Compound	Symmetry	Theory	Volume per atom [Å3/atom]	measured
tetragonal Fr₂NbSeCl₅	I4mm, no. 107	DFT (PBEsol)	31.8	-
tetragonal HfGeS	P4/nmm, no. 129	DFT-LDA	16.5	volume 17.25 Å³/atom (diffraction)
tetragonal AgMg₂GaSe₄	I4̄2m, no. 121	BEEF-vdW	26.8	-
tetragonal Zr₄ZnGa	I422, no. 97	PET-OMAD-S (machine-learned potential)	19.5	-
orthorhombic KCaClBr₂	Cmcm, no. 63	hybrid DFT (HSE06)	31.4	-
Ga2AlSb3	Pmm2	DFT (r2SCAN)	29.1	-
inverse perovskite Ti₃InN	-	optPBE-vdW	14.9	-
tetragonal cesium lead bromide (CsPbBr₃)	I4/mcm, no. 140	optB88-vdW	40.1	CsPbBr3 (Pnma): volume 39.83 Å³/atom (diffraction)